{"formula": "rock-salt MgSe", "sg": "Fm-3m", "xc": "PBEsol", "mean high-frequency relative permittivity": 6.638, "n∞ (orientational average)": 2.576, "birefringence n∥ − n⊥ relative to the optic axis": 0.000, "experimental value": "electronic permittivity 5.9 (rock salt), refractive index 2.44 (rock salt, at 589 nm)"}
{"formula": "tetragonal Al2BP3", "sg": "#119", "xc": "PBEsol", "unit cell dimension a [Å]": 3.592, "lattice parameter c [Å]": 16.03, "density ρ [g/cm3]": 2.533, "mean distance to the closest neighbouring atom [Å]": 2.200}
{"formula": "tetragonal O6RuSr2Ti", "sg": "#123", "xc": "RPBE", "average DOS within approximately ±0.2 eV of the Fermi level [states/eV per atom]": 0.385}
{"formula": "orthorhombic NbP2Ta", "sg": "#44", "xc": "PET-OMat-S (machine-learned potential)", "G_VRH [GPa]": 111.5, "Hill-averaged Young's modulus [GPa]": 281.5, "Poisson's ratio (Hill)": 0.262, "polycrystalline longitudinal elastic wave velocity vl [km s⁻¹]": 6.310, "polycrystalline shear wave velocity [km s⁻¹]": 3.583, "θD^el [K]": 470.2}
{"formula": "AgPAsI", "sg": "Pmm2", "xc": "RPBE", "average DOS within approximately ±0.2 eV of the Fermi level [states/eV per atom]": 0.368, "average electron speed at the Fermi level [10⁵ m/s]": 7.126}
{"formula": "rhombohedral Al4As3InSb2", "sg": "#160", "case": "keeping the GaAl4As3Sb2 lattice", "xc": "PBEsol", "orientationally averaged effective hole mass (harmonic average) [mₑ]": 0.219}
{"formula": "tetragonal YTaO4 (yttrium tantalate)", "sg": "#119", "case": "under biaxial strain of +0.8% in the (001) plane", "xc": "HSE06@PBE", "calculated min. direct gap [eV]": 4.856, "experimental value": "unstrained YTaO4 (C2/c): optical gap 5.0 eV (single crystal, absorption edge from Tauc plots of polarized transmittance)"}
{"formula": "3C-SiC", "sg": "F-43m", "case": "-1% biaxial strain in the (001) plane", "xc": "SCAN", "strain energy Es [meV/atom]": 3.188, "mean in-plane normal stress in the tension-positive convention [GPa]": -4.714}
{"formula": "hexagonal B4Rh5", "sg": "#194", "case": "-1.5% strain along the [11-20] axis, no transverse cell relaxation", "xc": "PET-OMAD-S (machine-learned potential)", "strain energy Es [meV/atom]": 2.971, "axial stress under uniaxial loading (tensile positive) [GPa]": -6.083}
{"formula": "MgCd2Mn3Te6", "sg": "P4/mmm", "xc": "MACE-MPA-0 (machine-learned potential)", "ΔHf [eV atom⁻¹]": -0.27}
{"formula": "monoclinic Al4CN3Ti8", "sg": "#10", "case": "under biaxial strain of +2% in the (001) plane", "xc": "PBE", "remark": "doubtful: the average over energy may be far from the value at the Fermi level itself, and can even change the other way", "average DOS within approximately ±0.4 eV of the Fermi level [states/eV per atom]": 0.455}
{"formula": "SbI3", "case": "sheet, -1.6% biaxial strain in its plane", "xc": "HSE06@PBE", "electron affinity (EA) [eV]": 3.63}
{"formula": "diamond-cubic Ge", "sg": "Fd-3m", "xc": "PBEsol", "Vickers hardness predicted by an empirical model [GPa]": 6.921, "polycrystalline longitudinal elastic wave velocity vl [km s⁻¹]": 4.964, "polycrystalline shear wave velocity [km s⁻¹]": 2.967, "θD^el [K]": 342.9, "experimental value": "Vickers hardness 780 kgf/mm² (diamond), longitudinal speed of sound 5400 m/s (low frequency), transverse speed of sound 3.1 km/s (293 K), Debye temperature 374 K (pure)"}
{"formula": "β-InSe", "sg": "P63/mmc", "xc": "PBE+D3(BJ)", "calculated Eg [eV]": 0.40, "experimental value": "band gap 1.34 eV (as the energy of the lowest free exciton, at 17 K, by optical absorption, on a single crystal)"}
{"formula": "trigonal Al2HfTa", "sg": "#156", "xc": "PET-MAD-S 1.6 (machine-learned potential)", "lowest q = 0 optical phonon frequency ν_opt (minus sign if imaginary) [cm-1]": 14.69}
{"formula": "cubic NbP (niobium phosphide)", "sg": "#225", "xc": "PW91", "mean atomic volume [A^3/atom]": 16.5}
{"formula": "Sr2ZrTiO6", "sg": "Pmm2", "xc": "SevenNet-0 (machine-learned potential)", "mean atomic volume [A^3/atom]": 13.8}
{"formula": "Cd4SSeTe2", "sg": "Pm", "case": "+2.4% biaxial strain in the (001) plane", "xc": "Stillinger-Weber (force field)", "mean atomic volume [A^3/atom]": 30.8}
{"formula": "orthorhombic GePbSSe", "sg": "#26", "xc": "PBEsol", "unit cell dimension a [Å]": 4.017, "b-axis lattice constant [Å]": 4.165, "lattice parameter c [Å]": 11.23, "density ρ [g/cm3]": 6.912, "mean distance to the closest neighbouring atom [Å]": 2.532, "minimum distance from Pb to its nearest neighbors [Å]": 2.837}
{"formula": "rhombohedral BiGaIn2O6", "sg": "#146", "xc": "PBE", "ΔHf [eV atom⁻¹]": -1.39}
{"formula": "orthorhombic AlAs3Sr3", "sg": "#64", "case": "-4.5% strain applied along the [100] axis", "xc": "PBE", "calculated min. direct gap [eV]": 0.956}
{"formula": "monoclinic Al2LaO12Y5", "sg": "#8", "xc": "PET-MAD-S 1.6 (machine-learned potential)", "mean atomic volume [A^3/atom]": 13.5}
{"formula": "SnZnO2", "sg": "Cm", "xc": "HSE06@PBE", "calculated Eg [eV]": 2.24}
{"formula": "monoclinic Ge5P6Si", "sg": "#8", "case": "+2.4% strain applied along the [100] axis", "xc": "PBE0@PBE", "calculated Eg [eV]": 1.30}
{"formula": "AlAsCuI", "case": "two-dimensional structure", "xc": "PBEsol", "remark": "doubtful", "electron work function [eV]": 4.24}
{"formula": "MgHgIn4S8", "sg": "F-43m", "case": "+4.5% biaxial strain in the (110) plane, other dimensions held", "xc": "r2SCAN", "CBM effective mass [mₑ]": 0.09}
{"formula": "omega-phase titanium", "xc": "r2SCAN", "remark": "without LO-TO splitting", "highest phonon wavenumber at q = 0 (without LO–TO splitting) [cm-1]": 235}
{"formula": "trigonal Cd4HgS5", "sg": "#156", "case": "ordered P3m1 structure with 10% unlike-atom pairs", "xc": "PBEsol", "ΔHf [eV atom⁻¹]": -0.53}
{"formula": "MgSnO2", "sg": "P21/m", "case": "+0.5% uniaxial strain along [010]", "xc": "LAK", "orientationally averaged effective hole mass (harmonic average) [mₑ]": 1.525}
{"formula": "trigonal MoS2Se2W", "sg": "#156", "case": "under biaxial strain of -3% in the (0001) plane", "xc": "PBE+D3(BJ)", "calculated Eg [eV]": 0.80, "experimental value": "MoS2Se2W (alloy, P63/mmc): optical gap 1.74 eV (nanostructure, UV-Vis absorbance)"}
{"formula": "orthorhombic CoRu7", "sg": "#38", "case": "-0.5% strain applied along the [001] axis", "xc": "LDA", "average DOS within approximately ±0.2 eV of the Fermi level [states/eV per atom]": 0.941}
{"formula": "tetragonal CoIrNiSi6", "sg": "#107", "case": "under biaxial strain of +1.5% in the (001) plane", "xc": "PET-MAD-S 1.6 (machine-learned potential)", "strain energy Es [meV/atom]": 2.869, "mean in-plane normal stress in the tension-positive convention [GPa]": 2.246}